Simulation summary

## NaLi₂Bi in P6₃/mmc, #194
DFT-PBE results
average volume per atom: 25.1 Å³/atom

## U₂Ta₃Si₄ in P2₁/c, #14
DFT-PBE results
average volume per atom: 17.8 Å³/atom

## CsAu₂F₇ in C2/c, #15
DFT-r2SCAN results
average volume per atom: 18.4 Å³/atom

## InTaS₃I in P-1, #2
r²SCAN+rVV10 results
average volume per atom: 35.0 Å³/atom

## Ba₃RuON₄ in I4/mcm, #140
DFT-r2SCAN results
average volume per atom: 18.1 Å³/atom

## strontium perchlorate (Sr(ClO₄)₂) in I-4, #82
DFT-r2SCAN results
average volume per atom: 14.2 Å³/atom
experiment: Sr(ClO4)2 (Pbca): volume = 14.79 Å³/atom (298 K, diffraction)

## Fe₅V₃O₁₂ in C2, #5
r²SCAN+U results
average volume per atom: 10.9 Å³/atom

## EuSc₂ThO₆ in Pmc2₁, #26
DFT-r2SCAN results
average volume per atom: 13.2 Å³/atom

## GdRuAl₄ in Cmcm, #63
DFT-r2SCAN results
average volume per atom: 18.2 Å³/atom

## GdCr₂B₆ in Immm, #71
DFT-PBE results
average volume per atom: 9.2 Å³/atom

## Cr₃Si₁₁O₁₆Se₉ in P-3m1, #164
r²SCAN+rVV10 results
average volume per atom: 17.6 Å³/atom

## NdFeRh₃B in P6/mmm, #191
DFT-r2SCAN results
average volume per atom: 15.2 Å³/atom

## Ni2Ag15O3 in P-3m1
DFT-r2SCAN results
average volume per atom: 15.3 Å³/atom

## Co₂MnWO₆ in R3, #146
r²SCAN+U results
average volume per atom: 11.0 Å³/atom

## AgLuAu₂F₆ in P-1, #2
DFT-r2SCAN results
average volume per atom: 19.6 Å³/atom

## CoMnF6 in P-1
r²SCAN+U results
average volume per atom: 11.8 Å³/atom